CoSn2 (C2/m) was studied in r2SCAN meta-GGA, where its volumetric mass density equals 7.62 g cm⁻³, its decomposition energy (negative if stable) equals 83 meV/atom, its atomization energy per atom equals 3.67 eV per atom and its electronic DOS g(EF) equals 0.21 per eV per atom.
alpha-quartz GeO2 (P3121) (no spin) was studied in r2SCAN+rVV10, where its V/N equals 13.2 Å^3/atom. Measurements on GeO2 (P3221) find a volume of 13.53 Å³/atom (diffraction).
ordered Mg0.4Cd0.6Se (No. 36) was studied in DD-r2SCANH with spin-orbit coupling, where its offset of the lowest direct gap above the band gap computed with DD-r²SCANH equals 0.00 eV.
Sc2Ni2Sn (No. 127) was studied in BEEF-vdW, where its net magnetic moment μ equals 0.00 μB per atom.
ScTaC (No. 164) was studied in r2SCAN+rVV10, where its V/N equals 15.3 Å^3/atom.
CaAl3 (No. 194) was studied in r2SCAN meta-GGA, where its energy cost of the most favourable interchange of two atoms of different species equals 2.09 eV.
Within r2SCAN+rVV10, Nb3Se4 (P63/m) is found to have a {0001} Wulff area fraction of 0.0 %.
Ge32PoSe31 (No. 221) was studied in r2SCAN meta-GGA, where its volumetric mass density equals 5.76 g cm⁻³, its decomposition energy (negative if stable) equals 108 meV/atom and its atomization energy per atom equals 3.32 eV per atom.
Within HSE06 hybrid DFT, ZrTaN3 (No. 62) is found to have an energy cost of the most favourable interchange of two atoms of different species of 0.72 eV.
YNbN2 (P63/mmc) was studied in r2SCAN meta-GGA, where its computed minimum direct band gap equals 0.43 eV.
Within r2SCAN meta-GGA, a (100)-oriented Tl2Cu2SnTe4 surface (No. 42) is found to have a surface energy of 0.19 J/m².
a (010)-oriented NaLiW4O12 surface (No. 38) was studied in r2SCAN meta-GGA, where its surface energy equals 1.24 J/m².
Within r2SCAN meta-GGA, a (221)-oriented Zr2TaGe2 surface (No. 127) is found to have a work function Φ of 3.97 eV.
alpha-ZnP2 (P43212) was studied in HSE06 hybrid DFT, where its computed minimum direct band gap equals 2.27 eV. Measurements on it find a smallest direct gap of 2.46 eV (at an unstated temperature).
Within r2SCAN+rVV10, a neutral V_Te center in Sb2TeSe2 (No. 166) (Te-rich) is found to have an E_f of 1.82 eV.
OsSbS (No. 14) was studied in r2SCAN meta-GGA, where its V/N equals 18.7 Å^3/atom.
Within r2SCAN, against HSE06's band edges, a Mo_Bi center in BiScS3 (No. 161) is found to have a donor transition level below the conduction band minimum of 1.93 eV, an energy of the defect's acceptor level (E_VBM = 0) of 2.05 eV and an energy separation between the deepest defect level and the nearest band edge of 0.50 eV.
A neutral V_In center in In4SbS3 (No. 139) was studied in r2SCAN+rVV10, where its vacancy-induced change in total magnetic moment equals 0.00 μB.
Within a Pourbaix diagram (r2SCAN, with tabulated energies of ions and oxides), Sc3Os2Tl (No. 123) (pH: 7) is found to have an aqueous decomposition free energy ΔG_pbx at 1.23 V and pH 7 of 5.70 eV per atom, a mole fraction of constituent elements other than O and H leached or evolved as gas at 1.23 V, pH 7 of 33 % and a volume ratio of oxygen-containing solid products to the parent phase at pH 7 and 1.23 V of 1.1.
Within r2SCAN meta-GGA, a (112)-oriented MoRhSi surface (No. 62) is found to have a surface energy of 2.26 J/m².
Zr2CuGe4 (Amm2) was studied in r2SCAN+rVV10, where its net magnetic moment μ equals 0.00 μB per atom.
Within r2SCAN meta-GGA, a (001)-oriented Sr2NbO4 surface (No. 139) (remark: on (001), C next to Sr, H to O) is found to have a CH4 dissociated-state energy with the fragments next to each other (r2SCAN meta-GGA) of 0.66 eV.
CaTiO3 (No. 148) was studied in r2SCAN+rVV10, where its bulk modulus B0 equals 154 GPa. As measured, CaTiO3 (Pnma) has a bulk modulus of 179 GPa.
Li2MoBr6 (R-3) was studied in r2SCAN+rVV10, where its formation energy from the elements equals -1.14 eV per atom.
The (001) surface of SrCa3Ni4(SO4)8 (C2) was studied in r2SCAN meta-GGA, where its surface energy equals 0.58 J/m².
LiCu2 (No. 227) was studied in r2SCAN meta-GGA, where its shear modulus G equals 40 GPa and its elastic modulus (E) equals 104 GPa.
Within r2SCAN meta-GGA, YAu2Si2 (No. 139) is found to have a V/N of 18.4 Å^3/atom.
Cu7AuP16 (No. 1) was studied in r2SCAN meta-GGA, where its r2SCAN high-frequency relative permittivity equals 14.95.
Ca(SH)Br (No. 186) (spin-unpolarized) was studied in r2SCAN+rVV10, where its volumetric mass density equals 2.61 g cm⁻³ and its atomization energy per atom equals 3.79 eV per atom.
Cd8Zn8OSe7S8 (No. 1) was studied in G0W0 with spin-orbit coupling, where its computed bandgap energy equals 1.85 eV.
NbW2O8 (No. 11) was studied in r2SCAN+rVV10, where its V/N equals 14.8 Å^3/atom.
Ti3NiZn2 (No. 99) was studied in r2SCAN+rVV10, where its V/N equals 14.5 Å^3/atom.